| compound | space group | system | theory | remark | calculated band gap [eV] | lab value |
|---|---|---|---|---|---|---|
| NiAs-type NiS | - | +1.5% [1$\bar{1}$00] uniaxial strain | r2SCAN | - | 0.0 | unstrained NiS (hexagonal NiAs-type, low-temperature phase, P63/mmc): band gap 0.15 eV (single crystal, optical reflectivity) |
| rhombohedral BiLi$_2$NbS$_6$ | No. 146 | - | LAK | - | 0.0 | - |
| sellaite (F$_2$Mg) | - | - | PBEsol | - | 6.9 | band gap 12.4 eV (reflectance) |
| Al2B2SbP3 | Fmm2 | - | HSE06 | - | 0.5 | - |
| monoclinic ordered MoVS$_{3.5}$Se$_{0.5}$ | No. 6 | - | LDA | - | 0.0 | - |
| AlAsO4 | I-4 | +1.6% biaxial strain in the (001) plane | HSE06@PBE | - | 6.3 | - |
| monoclinic HfO$_7$TiY$_2$ | No. 8 | (010) biaxial strain, ε$_∥$ = -3%, ε$_⊥$ = 0 | HSE03 | - | 5.6 | - |
| orthorhombic Al$_2$InSb$_3$ | No. 44 | lattice fixed to that of InGa$_2$Sb$_3$ | PBE | - | 0.6 | - |
| orthorhombic AlB$_3$N$_4$ | No. 25 | - | r2SCAN | - | 2.9 | - |
| InGa2P2Sb | P3m1 | on the lattice of InGa2As2Sb | WC | - | 0.0 | - |
| CoNiSnSi | P4mm | -0.5% biaxial strain in the (001) plane | PBEsol+SOC | - | 0.0 | - |
| rhombohedral BiLiO$_3$ | No. 148 | lattice fixed to that of LiNbO$_3$ | HSE06@PBE | - | 2.8 | unstrained BiLiO3 (Pccn): optical gap 1.8 eV (diffuse reflectance) |
| NbW2Si6 | Fmmm | +2% uniaxial strain along [001] | LDA | - | 0.0 | - |
| monoclinic BaBiO$_3$ | No. 12 | - | PBE+D4 | - | 0.0 | - |
| tetragonal HfS$_4$Sn | No. 115 | 6 GPa | PBE | - | 0.0 | - |
| monoclinic SSe$_5$ | No. 5 | - | HSE06 | - | 1.4 | - |
| PbTe | P63/mmc | - | B3LYP | - | 2.0 | PbTe (rock salt, Fm-3m): band gap 0.19 eV (4 K, earlier experiment) |
| GeS$_4$Sb$_2$ | - | 2D sheet, uniaxially strained in-plane by +2.4%, normal to a shortest lattice vector | rev-vdW-DF2 | - | 0.0 | - |
| CsKHfF6 | P3m1 | +2.4% biaxial strain in the (0001) plane, other dimensions held | PBEsol | - | 7.0 | - |
| orthorhombic N$_2$O$_3$Zr$_3$ | No. 63 | -1% [001] uniaxial strain | PBE0@PBE | - | 5.1 | - |
| ordered Bi$_2$Te$_{1.5}$Se$_{1.5}$ | - | 2D sheet, +0.75% in-plane biaxial strain | RPBE | - | 0.7 | - |
| orthorhombic AlIn$_2$P$_2$Sb | No. 44 | biaxial ε$_∥$ = +0.75%, (100) plane | PBEsol | - | 0.2 | - |
| Ge3Sn | P21/m | +0.8% biaxial strain in the (001) plane | PBEsol | - | 0.0 | - |
| trigonal AsCe$_2$N | No. 156 | - | PBE0 | - | 1.7 | - |
| Cr3Mn3Zn2C2 | P-4m2 | - | revPBE | - | 0.0 | - |
| tetragonal ordered Hg$_{0.5}$Zn$_{0.5}$Te | No. 115 | uniaxial ε_[001] = -4.5%, ε$_⊥$ = 0 | HSE06@PBE | - | 1.0 | - |
| rhombohedral PbS$_4$SeZn$_4$ | No. 160 | lattice fixed to that of CdZn$_4$S$_4$Se | PBEsol | - | 0.9 | - |
| 1T-S$_2$Sn | - | biaxial ε$_∥$ = -0.8%, (0001) plane | PBE+D3(BJ) | - | 1.3 | unstrained S2Sn (P-3m1): band gap 2.17 eV |
| tetragonal CNb$_2$Si | No. 123 | biaxial ε$_∥$ = -1%, (001) plane | PBE | - | 0.0 | - |
| β-O$_7$Si$_2$Y$_2$ | No. 12 | +0.5% [001] uniaxial strain | HSE06 | - | 6.5 | - |
| trigonal GeN$_2$Zn | No. 156 | +2.4% [11$\bar{2}$0] uniaxial strain | B3LYP | doubtful: the step to a band edge, which was taken from another method's bands, may not hold here | 0.5 | unstrained GeN2Zn (Pna21): band gap 3.4 eV (photoluminescence) |
| orthorhombic NbO$_6$Pb$_2$Sn | No. 25 | - | PBEsol | - | 0.0 | - |